Computed values

PBEsol predicts that a sheet of CdBr2 (on the lattice of CdCl2) has an electron affinity (EA) of 3.58 eV.
HSE06@PBE gives cubic double perovskite Ba2CaMoO6 ((001) in-plane biaxial strain of -3%) a calculated VBM–CBM gap of 3.85 eV.
MACE-MPA-0 (machine-learned potential) gives HfTiV2N4 (P2/m) (+1% biaxial strain in the (001) plane) an E(ε) − E(0) of 2.095 meV/atom and an average in-plane stress (tensile positive) of 3.437 GPa.
PBEsol gives Li5NCl2 (R-3m, no. 166) (at 3 GPa) (remark: without LO-TO splitting) a highest optical phonon frequency at Γ of 697 cm-1.
Experiment gives AgTaO3 (R3c) a volume of 12.10 Å³/atom (diffraction). r²SCAN predicts that AgTaO3 (Pm-3m) has an atomic volume of 12.4 Å3/atom.
Experimentally, unstrained TiO2 (anatase, I41/amd) has an electronic permittivity of 6.25 (single crystal, from square of refractive index) and a refractive index of 2.54 (at 550 nm, mean over crystal directions). PBE gives anatase titania (I41/amd, no. 141) (-0.5% uniaxial deformation along [110]) a lowest q = 0 optical phonon frequency ν_opt (minus sign if imaginary) of 121.1 cm-1, a mean high-frequency relative permittivity of 6.710 and an orientationally averaged refractive index in the long-wavelength limit of 2.590.
PBEsol gives the Mn-Ga-Sn compound Mn6GaSn (P-6m2, no. 187) (moments aligned ferromagnetically) a formation enthalpy of 0.09 eV atom⁻¹.
LAK predicts that the Fe-Pt-Pd compound FePtPd (Imm2, no. 44) has a net magnetic moment μ of 1.29 μB/atom.